Computed values

When rhombohedral Ga₂CS [R3m] is calculated with PET-MAD-S 1.6 (machine-learned potential), the volume is 16.0 Å³/atom. When B20 manganese monosilicide is calculated with PBEsol, the volume is 11.2 Å³/atom. In the lab, MnSi (P213) shows a volume of 11.82 Å³/atom (diffraction). We ran PBE on monoclinic GeSiN₂S [Cm] and found that its volume is 15.1 Å³/atom. When BaSr3Sc2Nb2O12 [P4mm] is calculated with MACE-MPA-0 (machine-learned potential), the volume is 14.0 Å³/atom. We ran PET-OMat-S (machine-learned potential) on cubic Al₃BP₄ [P4̄3m] and found that its volume is 18.3 Å³/atom. We ran PBEsol on MgTa2O6 [P42/mnm] and found that its volume is 11.4 Å³/atom. Experiment gives it a volume of 11.38 Å³/atom (diffraction). When trigonal Ga₂Al₂N₃P [P3m1] is calculated with MACE-MPA-0 (machine-learned potential), the volume is 13.0 Å³/atom. We ran PET-MAD-S 1.6+D3(BJ) (machine-learned potential) on trigonal sulfur [P3₁21] and found that its volume is 25.0 Å³/atom. Experimentally, S (Fddd) has a volume of 26.15 Å³/atom (293 K, diffraction). We ran PET-OMat-S (machine-learned potential) on trigonal SnGeSi [P3m1] and found that its volume is 26.6 Å³/atom. When SnSiO4 [C2] is calculated with r²SCAN, the volume is 17.7 Å³/atom. We ran PET-OMat-S (machine-learned potential) on Ta2Co [I4/mcm] and found that its volume is 15.5 Å³/atom. In experiments on it, the volume is 15.49 Å³/atom (diffraction). When B1 manganese(II) oxide is calculated with SevenNet-0 (machine-learned potential) (remark: not the ground state), the volume is 11.4 Å³/atom. In the lab, it shows a volume of 10.99 Å³/atom (diffraction). We ran PET-OMat-S (machine-learned potential) on monoclinic TaTiGeSi₃ [C2] and found that its volume is 14.9 Å³/atom. When orthorhombic cesium tin iodide [Pnma] is calculated with PBE, the volume is 47.3 Å³/atom. When it is measured, the volume is 43.59 Å³/atom (300 K, diffraction). When cubic ordered Sn₀.₁₂₅Si₀.₃₇₅Ge₀.₅ [P4̄3m] is calculated with PET-MAD-S 1.6 (machine-learned potential), the volume is 23.1 Å³/atom. When tetragonal PtAu [P4/mmm] is calculated with SCAN, the volume is 15.9 Å³/atom. We ran PBEsol on orthorhombic Cu₃TaSe₂S₂ [Cmm2] and found that its volume is 20.8 Å³/atom. When orthorhombic ordered Zr₁.₅Ti₀.₅N [Amm2] is calculated with PBE, the volume is 15.2 Å³/atom. We ran PBE+D3(BJ) on HfNbS4 [P2/m] and found that its volume is 19.7 Å³/atom. We ran PBEsol on monoclinic CoCu [P2/m] and found that its volume is 10.9 Å³/atom. We ran PBEsol on HfO2 [P42/nmc] and found that its volume is 10.8 Å³/atom. Experiment gives HfO2 (P21/c) a volume of 11.53 Å³/atom (diffraction). We ran PBE on orthorhombic Pb₄SnSeTeS₃ [Imm2] and found that its volume is 29.0 Å³/atom. We ran SevenNet-0 (machine-learned potential) on elpasolite K2LiAlF6 [Fm-3m] and found that its volume is 12.7 Å³/atom. In experiments on it, the volume is 12.06 Å³/atom (diffraction). We ran MACE-MPA-0 (machine-learned potential) on triclinic Ba₄SiGe₃O₁₂ [P1] and found that its volume is 17.5 Å³/atom.